DFT results

At the r²SCAN level, Pd in Fm-3m shows an atomic volume of 14.9 Å3/atom. In the lab, it shows a volume of 14.71 Å³/atom (diffraction).
According to PBE, the (110) surface of cubic BAs in No. 216 (21.9 Å film) has an EA of 4.79 eV.
At the HSE06+D3(BJ)-ATM level, an antimony dopant on a sulfur site (Sb_S) (site 1 of 3) in wurtzite-stannite Ag2ZnSnS4 (1 in 16) shows a calculated widest DOS gap near the Fermi level EF of 0.816 eV, a calculated electronic gap between occupied and empty levels of 0.816 eV, a total magnetic moment per cell of 1 Bohr magnetons and a largest local spin magnetic moment μ_spin of 0.203 Bohr magnetons.
According to PET-OMat-S (machine-learned potential), ordered W0.6Mo0.4 in No. 139 has an atomic volume of 16.0 Å3/atom.
According to PBE, a germanium dopant on a bismuth site (Ge_Bi) in K2AgBi in No. 63 (25% Ge) has a lattice constant a of 10.61 Å, a b lattice parameter of 8.419 Å, a c of 6.459 Å, an average bond length at the dopant site (2 nearest neighbors) of 2.583 Å and a lattice volume change on a per-atom basis of -2.651 %.
According to PBE, a sulfur dopant on a nitrogen site (S_N) (site 2 of 4) in alpha-Si3N4 (1 in 16) has a calculated electronic gap between occupied and empty levels of 0.000 eV.
According to r²SCAN, BaSrS3 in I41md has a calculated VBM–CBM gap of 1.81 eV.
At the PBEsol level, the (010) surface of IrGe in Pnma (7.1 Å film) shows a surface formation energy of 1.84 J/m^2.
At the PBE+D3(BJ) level, the (100) surface of In2NAs in No. 31 (5.8 Å film) shows an ionization potential (IP) of 5.11 eV.
According to PBEsol, HfTi2N3 in No. 139 has a density of electronic states g(E) within roughly 0.2 eV on either side of the Fermi level of 0.362 states/eV per atom, a Voigt–Reuss–Hill shear modulus of 187.1 GPa, a modulus of elasticity (Hill average) of 460.8 GPa, a C11 of 545.8 GPa, a C12 of 217.0 GPa and a C13 of 114.0 GPa.
According to LDA, W2Mo2SeSTe6 in No. 8 (remark: doubtful: it includes the strain energy of another functional's geometry) has an E_form of -0.28 eV per atom.
At the PBE level, the (001) surface of ZrSi2-type HfSi2 (9.1 Å film) shows a surface formation energy of 1.50 J/m^2.